First-principles data

Q: What does PBEsol give for Nb₂O₆PbSn in P4/mmm, tetragonal?
A: The volume is 13.1 Å³ per atom.

Task: estimate the PBE result for Fe₄HfV in P6₃/mmc, hexagonal.
Answer: formation energy -0.18 eV per atom

Q: What does revPBE give for Al₂CuO₆Si in P-6m2, hexagonal (P = 3 GPa)?
A: The density of states within about 0.2 eV of the Fermi level is 0.195 states/eV per atom.

Q: What does WC give for GaZn₅ in P-6m2, hexagonal (-1.5% strain applied along the [1-100] axis) (remark: doubtful: the k-mesh, or the interpolation on it, may be too coarse)?
A: The density of states within about 0.2 eV of the Fermi level is 0.257 states/eV per atom.

Task: estimate the PBE result for InN₂Sc in P3m1, trigonal.
Answer: formation energy -0.80 eV per atom

Q: What does PET-OMat-S (machine-learned potential) give for Bi₂CrMn in P-3m1, trigonal?
A: The formation energy is 0.30 eV per atom.

Task: estimate the PBEsol result for C₃Cr₂Nb₂ in I4/mmm, tetragonal.
Answer: volume 10.8 Å³ per atom

Task: estimate the Stillinger-Weber (force field) result for HgS₂Zn in Cm, monoclinic (+1.5% strain applied along the [010] axis).
Answer: volume 22.5 Å³ per atom

Task: estimate the PBEsol result for half-Heusler HfNiSi (+1.5% (001) biaxial strain) (remark: doubtful).
Answer: electron effective mass 0.68 electron masses

Task: estimate the r2SCAN+rVV10 result for PtS2 in P-3m1 (remark: doubtful: it relaxed to a cell whose proportions differ from the given one's by over 8%; without LO-TO splitting).
Answer: highest zone-center phonon 344 cm⁻¹
Measurements on PtS2 (P-3m1) find a highest zone-centre phonon of 343 cm⁻¹ (film, Raman).

Q: What does PBE give for As₅Ga₄In₂P in Pm, monoclinic (+0.8% (001) biaxial strain)?
A: The energy relative to the unstrained cell is 1.212 meV/atom and the mean in-plane stress, positive in tension is 1.000 GPa.

Q: What does WC give for tin dioxide in Fd-3m, cubic?
A: The volume is 29.1 Å³ per atom.
In the lab, SnO2 (P42/mnm) shows a volume of 11.92 Å³/atom (diffraction).

Q: What does PET-OMAD-S (machine-learned potential) give for C₃Si₃SnTa in Pmm2, orthorhombic?
A: The volume is 14.4 Å³ per atom.

Q: What does r2SCAN give for Au2BiCl in R3m?
A: The density of states within about 0.2 eV of the Fermi level is 0.262 states/eV per atom and the mean Fermi velocity is 6.429 10⁵ m/s.

Task: estimate the PBE+SOC result for N₃Ti₂Zr in P2/m, monoclinic.
Answer: density of states within about 0.4 eV of the Fermi level 0.420 states/eV per atom

Q: What does PBE give for silver niobate in R3c, rhombohedral?
A: The computed band gap is 2.17 eV.
Measurements on AgNbO3 (phase not stated) find a band gap of 2.8 eV (approximate).

Task: estimate the rVV10 result for NbS₃Se₂Ta₂Te₃W in P3m1, trigonal (-1% (0001) biaxial strain).
Answer: volume 22.9 Å³ per atom

Task: estimate the PW91 result for BaGe₂MgO₈Sr₂ in P-3m1, trigonal (using the BaSr₂MgSi₂O₈ cell parameters).
Answer: computed smallest direct gap 4.028 eV

Q: What does rSCAN give for Au₂CuPt₃Sn₆ in P-3m1, trigonal?
A: The density of states within about 0.4 eV of the Fermi level is 0.384 states/eV per atom.

Task: estimate the PBEsol result for MgTe in F-43m.
Answer: computed band gap 2.34 eV
In the lab, MgTe (F-43m) shows a band gap of 3.5 eV (quoted in the Experimental column of Table 1).

Q: What does PBE+D3(BJ) give for GaInS₂ in P-6m2, hexagonal (+1.5% strain applied along the [0001] axis)?
A: The mean transverse strain is -0.129 %.

Task: estimate the optB86b-vdW result for Ge in Ia-3.
Answer: density of states within about 0.2 eV of the Fermi level 0.203 states/eV per atom

Q: What does PBE give for CuAu-ordered InGaSb2 in P-4m2 (-2.4% uniaxial strain along [100])?
A: The lowest optical phonon at the zone centre (negative if imaginary) is 39.92 cm⁻¹.

Task: estimate the LDA result for CoMnNiPt in Pmmm, orthorhombic (+3% (001) biaxial strain).
Answer: density of states within about 0.2 eV of the Fermi level 1.308 states/eV per atom, mean Fermi velocity 2.427 10⁵ m/s, spin polarisation near the Fermi level 22.49 % and largest spin moment on one atom 2.763 μB

Task: estimate the PBE+U result for Na₄Ni₃O₈V in R-3m, rhombohedral.
Answer: lattice constant a 6.244 Å and lattice constant c 14.90 Å

Q: What does PW91 give for CuF₄Ga in Cmmm, orthorhombic (using the CuInF₄ cell parameters)?
A: The magnetic moment is 0.02 μB per atom.

Task: estimate the GFN1-xTB (tight binding) result for Al₂GaP₃ in I-4m2, tetragonal.
Answer: volume 21.8 Å³ per atom

Task: estimate the MACE-MPA-0 (machine-learned potential) result for Ta2TiCN2 in Pm.
Answer: shear modulus (Hill average) 90.46 GPa, Young's modulus (Hill average) 241.6 GPa, Poisson's ratio (Hill average) 0.335, longitudinal speed of sound in a polycrystal 5.773 km/s, transverse speed of sound in a polycrystal 2.874 km/s and elastic Debye temperature 427.0 K

Q: What does r2SCAN give for Tl in P63/mmc?
A: The volume is 29.8 Å³ per atom.
Experimentally, it has a volume of 28.04 Å³/atom (5 K, diffraction).

Task: estimate the GLLB-SC result for BaSrTi2O6 in P4/mmm (on the lattice of BaSrHf2O6) (remark: doubtful).
Answer: electron effective mass 0.90 electron masses

Q: What does PBE give for HfN₂Zr in P-6m2, hexagonal (+1.5% (11-20) biaxial strain)?
A: The density of states within about 0.2 eV of the Fermi level is 0.286 states/eV per atom, the energy relative to the unstrained cell is 8.773 meV/atom and the mean in-plane stress, positive in tension is 7.840 GPa.

Q: What does PET-OMAD-S (machine-learned potential) give for AsNaZn in P4/nmm, tetragonal?
A: The lowest optical phonon at the zone centre (negative if imaginary) is 74.39 cm⁻¹.